DFT results

Compound, Symmetry, System, Method, Remark, Ionization potential (IP) [eV], experimental value
Li2TaNbO6, R-3, "(11-20) surface, 7.8 Å film", WC, doubtful: the cell's symmetry or starting geometry may have kept it from a lower structure, 6.88, -
MgHgZnS3, P3m1, "(11-20) facet, 7.9 Å film", PBEsol, -, 6.06, -
γ-TaNO, -, "(100) facet, 18.6 Å film", RPBE, -, 6.72, -
Si5C3Ge2, C2, "(100) facet, 7.6 Å film", PBEsol, -, 4.40, -
diamond cubic Si, Fd-3m, "(001) facet, 9.6 Å film, hydrogen-capped", LDA, -, 5.17, -
In6TeSe3S2, -, "P-for-S substitution in a sheet, 1 in 6", r²SCAN+D3(BJ), doubtful, 6.11, -
ScGaN2, P3m1, "(11-20) surface, 6.7 Å film", PBE, -, 4.17, -
rock-salt MgO, -, "(110) facet, 16.4 Å film", PBEsol, -, 4.68, MgO (Fm-3m): ionisation energy = 9.1 eV (UPS)
HfSSe, P3m1, "sheet, 3 layers", PBEsol, -, 5.70, -
alpha-Li3Sb, -, "(0001) facet, 8.3 Å film", RPBE+D3, -, 2.95, "Li3Sb (α, Na3As type, P63/mmc): ionisation energy = 3.9 eV (photoemissive threshold)"
MgTa2O6, P42/mnm, "(001) facet, 18.5 Å film", HSE06@PBE, -, 8.80, -
AlGa5Se3S3, -, "neutral Se antisite on the Ga site (next to 1 Al, 2 S and 1 Se) in a sheet, 36-atom cell", HSE03, doubtful, 6.10, -
orthorhombic CsPbBr3, Pnma, "(010) surface, 9.1 Å film", PBE, -, 5.96, "CsPbBr3 (perovskite, Pnma): ionisation energy = 5.5 eV (film, ultraviolet photoelectron spectroscopy)"
chalcopyrite AgGaS2, I-42d, "(110) facet, 6.1 Å film", PBE, -, 5.99, -
ordered Sn0.5Ge0.5S0.5Te0.5, R3m, "(11-20) facet, 4.2 Å film", PBEsol, -, 4.85, -
ordered AlP0.75As0.25, Cm, "(010) facet, 3.9 Å film", rSCAN, -, 6.23, -